First-principles data

- zinc-blende ZnSe: r2SCAN0 static dielectric constant ε_0 9; vs experiment: static permittivity = 9.2 (zincblende)
- orthorhombic BiMn2O5 (space group Pbam): revPBE static dielectric constant ε_0 32
- cubic Bi12GeO20 (space group I23): r2SCAN+rVV10 static dielectric constant ε_0 33; vs experiment: static permittivity = 40 (unclamped)
- 2H-zinc sulfide: BLYP static dielectric constant ε_0 10; vs experiment: ZnS (phase not stated): static permittivity = 8.3 (bulk value)
- BaSi2O5 (space group Pnma): PBE+D3 static dielectric constant ε_0 8; vs experiment: static permittivity = 6.7 (polycrystal, 92% dense, Hakki-Coleman resonator)
- YAG (YAG): r2SCANh static dielectric constant ε_0 11; vs experiment: static permittivity = 10.6 (garnet, single crystal, 289 K, at 20.2 GHz)
- orthorhombic lithium metagermanate (space group Cmc21): r2SCAN+D3 static dielectric constant ε_0 6; vs experiment: static permittivity = 9.5 (single crystal, SAW substrate)
- rock-salt lithium fluoride: revPBE static dielectric constant ε_0 13; vs experiment: static permittivity = 9 (298 K)
- scheelite-type barium tungstate (space group I41/a): r2SCAN+D3 static dielectric constant ε_0 9; vs experiment: static permittivity = 8.1 (scheelite, ceramic, at microwave frequency)
- cubic spinel zinc gallate: revPBE+D3 static dielectric constant ε_0 11; vs experiment: static permittivity = 11.3 (single crystal, capacitance)
- orthorhombic calcium metatantalate: PBE+D3 static dielectric constant ε_0 42; vs experiment: CaTa2O6 (phase not stated): static permittivity = 21.2 (ceramic, sintered at 1600 C)
- orthorhombic indium(III) telluride (space group Imm2): HSE06+D3 static dielectric constant ε_0 13; vs experiment: In2Te3 (α, F-43m): static permittivity = 16
- cubic potassium cobalt fluoride: PBEsol+U (remark: on the crystal relaxed again in that) static dielectric constant ε_0 8; vs experiment: static permittivity = 7.01 (infrared reflectivity fit)
- triclinic silver dimolybdate: r2SCAN+D4 static dielectric constant ε_0 16; vs experiment: static permittivity = 13.3 (ceramic, microwave, sintered at 460 C)
- bromargyrite (silver bromide): B3LYP static dielectric constant ε_0 22; vs experiment: static permittivity = 13.1 (at 2 MHz)
- rock-salt rubidium chloride (space group Fm-3m): HSE06 hybrid DFT static dielectric constant ε_0 5; vs experiment: static permittivity = 4.91 (298 K, at 5 kHz)
- chalcopyrite-type zinc germanium phosphide: GGA-PBEsol static dielectric constant ε_0 14; vs experiment: static permittivity = 11.48 (chalcopyrite)
- tetragonal zirconia: r2SCAN+D4 static dielectric constant ε_0 53; vs experiment: static permittivity = 26 (tetragonal, ceramic, 298 K, at 100 kHz)
- rock-salt rubidium iodide (space group Fm-3m): r2SCAN+D3 static dielectric constant ε_0 5; vs experiment: static permittivity = 4.81 (NaCl type)
- rock-salt strontium oxide: HSEsol static dielectric constant ε_0 17; vs experiment: static permittivity = 13.3 (273 K, at 2 MHz)
- CaSi2B2O8 (space group Pnma): r2SCAN+D4 static dielectric constant ε_0 7; vs experiment: static permittivity = 6.74 (by parallel-plate capacitance, on a single crystal)
- monoclinic AlBeHO5Si (space group P21/c): r2SCAN+D4 static dielectric constant ε_0 6; vs experiment: static permittivity = 6.64 (a mean over directions, by parallel-plate capacitance, on a single crystal)
- thortveitite-type manganese pyrophosphate (space group C2/m): PBE+U static dielectric constant ε_0 11; vs experiment: static permittivity = 7.34 (ceramic, microwave frequency)
- MgAl2O4 spinel (space group Fd-3m): PBE+D3 static dielectric constant ε_0 8; vs experiment: static permittivity = 8.4 (spinel, single crystal, 298 K, at 1 MHz)